DFT results

Formula; Space group; Case; experiment; Functional; Result
HfZr2SiC4; P3m1; under 2.5 GPa pressure; -; hybrid DFT (HSE06); "cell parameter a 3.434 angstrom; length of lattice vector c 11.34 angstrom; ρ 6.263 g/cm³; mean NN distance 2.060 angstrom; min. Hf–1NN distance 2.119 angstrom; distance from hafnium to the furthest atom in its first coordination sphere 2.188 angstrom"
Nb11W; Immm; +0.75% uniaxial strain along [010]; -; DFT (r2SCAN); "cell parameter a 4.616 angstrom; lattice parameter b 9.372 angstrom; length of lattice vector c 9.890 angstrom; ρ 9.360 g/cm³; mean NN distance 2.823 angstrom; min. W–1NN distance 2.815 angstrom"
MgLa2HfO6; R-3; -; -; DFT (r2SCAN); "cell parameter a 5.718 angstrom; length of lattice vector c 13.75 angstrom; ρ 7.377 g/cm³; mean NN distance 2.125 angstrom"
thortveitite-type Cu2As2O7; -; uniaxially strained by -0.8% along [001]; unstrained Cu2As2O7 (monoclinic): density = 4.67 g/cm³; DFT (r2SCAN); "cell parameter a 7.184 angstrom; lattice parameter b 8.271 angstrom; length of lattice vector c 4.868 angstrom; ρ 4.774 g/cm³; mean NN distance 1.729 angstrom; min. Cu–1NN distance 1.920 angstrom"
Ca3SnHf2O9; P4/mmm; under 1.5 GPa pressure; -; DFT (r2SCAN); "cell parameter a 4.049 angstrom; length of lattice vector c 12.09 angstrom; ρ 6.197 g/cm³; mean NN distance 2.181 angstrom; mean Ca-site bond distance (CN = 12) 2.859 angstrom"
ZrSnPtS6; P3m1; -; -; HSE06+D3; "cell parameter a 3.605 angstrom; length of lattice vector c 17.30 angstrom; ρ 5.095 g/cm³; mean NN distance 2.493 angstrom; min. Sn–1NN distance 2.545 angstrom; distance from tin to the furthest atom in its first coordination sphere 2.546 angstrom"
V2WFe3Co6; R3m; -; -; DFT (PBE); "cell parameter a 5.046 angstrom; length of lattice vector c 18.64 angstrom"
RuAg2Cu3; P3m1; +2.4% isotropic strain within the (0001) plane; -; DFT (PBEsol); "cell parameter a 2.743 angstrom; length of lattice vector c 12.91 angstrom; ρ 10.02 g/cm³; mean NN distance 2.594 angstrom; min. Ag–1NN distance 2.700 angstrom; distance from silver to the furthest atom in its first coordination sphere 2.839 angstrom"
Ta2CoIrGe2; Pmc2_1; -; -; DFT (r2SCAN); "cell parameter a 3.789 angstrom; lattice parameter b 7.277 angstrom; length of lattice vector c 6.382 angstrom; ρ 14.31 g/cm³; mean NN distance 2.468 angstrom; min. Ta–1NN distance 2.625 angstrom"
Cs2Cd2AsBi; P4mm; -; -; DFT (r2SCAN); "cell parameter a 4.879 angstrom; length of lattice vector c 8.941 angstrom; ρ 6.044 g/cm³; mean NN distance 3.191 angstrom"
kesterite-type Cu2ZnGeTe4; -; under 1.5 GPa pressure; Cu2ZnGeTe4 (stannite, I-42m) at ambient pressure: density = 6.067 g/cm³ (300 K, X-ray); DFT (r2SCAN); "cell parameter a 5.972 angstrom; length of lattice vector c 11.88 angstrom; ρ 6.076 g/cm³; mean NN distance 2.557 angstrom; min. Cu–1NN distance 2.532 angstrom; distance from copper to the furthest atom in its first coordination sphere 2.556 angstrom"
B-Ta2O5; C2/c; -; "a = 12.785, b = 4.854, c = 5.528 Å (X-ray powder diffraction, on the paper's own axes); Ta2O5 (rhombic): density = 8.2 g/cm³"; hybrid DFT (HSE06); "cell parameter a 12.82 angstrom; lattice parameter b 4.874 angstrom; length of lattice vector c 5.539 angstrom; ρ 8.721 g/cm³; mean NN distance 1.890 angstrom; lattice parameter β (conventional cell) 103.5 degrees"